DFT results

At the PBE+D3 level, Al4B3P7 [#8] ((001) biaxial strain, ε = -0.5%) shows a calculated bandgap energy of 0.84 eV. At the WC level, ordered Zr0.5Ti0.5CoBi [#115] shows a calculated bandgap energy of 0.92 eV. According to HSE06@PBE, ordered Ga0.5Al0.5P0.5As0.5 [#156] ((0001) biaxial strain, ε = +0.5%) has a calculated bandgap energy of 1.87 eV. Experimentally, YCuO2 (phase not stated) at ambient pressure has an optical gap of 3.5 eV. According to GGA-PBEsol, 3R-YCuO2 (at 1.5 gigapascals) has a calculated bandgap energy of 2.63 eV. At the r²SCAN level, Ti4Co7Ge6 [#229] shows a calculated bandgap energy of 0.00 eV. According to HSE06@PBE, a freestanding sheet of InSe has a calculated bandgap energy of 2.41 eV. At the GGA-PBEsol level, BaSnZr2O6 [#25] ((001) biaxial strain, ε = +0.5%) shows a calculated bandgap energy of 2.76 eV. At the DFT-LDA level, W3NbSi8 [#10] shows a calculated bandgap energy of 0.00 eV. At the HSE06@PBE level, ordered Na0.5Li0.5NbO3 [#146] shows a calculated bandgap energy of 5.07 eV. Experiment gives Mg0.5Zn0.5O (alloy) a band gap of 4.5 eV (film). At the HSE06@PBE level, MgZnO2 [Pmc21] shows a calculated bandgap energy of 3.87 eV. According to HSE06@PBE, WSe3 [P4/ncc] has a calculated bandgap energy of 0.94 eV. According to GGA-PBEsol, AuAgSb [#129] (in the unit cell of AuCuSb) has a calculated bandgap energy of 0.00 eV. At the GGA-PBEsol level, LaH2F [P6/mmm] (-1% uniaxial strain along [11-20]) shows a calculated bandgap energy of 2.34 eV. Experimentally, InBr (Cmcm) has a band gap of 2.13 eV (an indirect exciton gap, at 2 K, by wavelength-modulated absorption, on a single crystal). At the HSE06@PBE level, InBr [Cmcm] (at 3 GPa) shows a calculated bandgap energy of 0.82 eV. At the GGA-PBE level, MnFe [#123] (+1.6% [001] uniaxial strain) (remark: doubtful) shows a calculated bandgap energy of 0.00 eV. Experimentally, unstrained AlAs (F-43m) has a band gap of 2.16 eV (298 K). According to HSE06@PBE, zinc blende AlAs (+2% equibiaxial strain in (111), other strain components zero) has a calculated bandgap energy of 2.09 eV. At the r2SCAN+D3(BJ)-ATM level, ordered In0.5Ga0.5S0.5Se0.5 [#156] shows a calculated bandgap energy of 0.96 eV. At the DFT-LDA level, Ta2NbN3 [#174] ((10-10) biaxial strain, ε = -2%) shows a calculated bandgap energy of 0.00 eV. In experiments on HgCl (I4/mmm), the band gap is 3.5 eV. According to HSE06@PBE, calomel (HgCl) has a calculated bandgap energy of 3.26 eV. According to PW91, VMnNiSi [#216] (at 16 gigapascals) has a calculated bandgap energy of 0.00 eV. According to GGA-PBE, TaVSe5 [#6] has a calculated bandgap energy of 0.25 eV. At the HSE level, LiHgP [#216] shows a calculated bandgap energy of 0.00 eV. Measurements on LiBO2 (P21/c) at ambient pressure find an optical gap of 7.56 eV (vacuum-UV transmission cutoff). At the HSE06@PBE level, monoclinic LiBO2 (at 6 gigapascals) shows a calculated bandgap energy of 8.03 eV. According to r2SCAN+rVV10, W4S7Se [P3m1] (+2.4% biaxial strain in the (0001) plane, other dimensions held) has a calculated bandgap energy of 0.43 eV.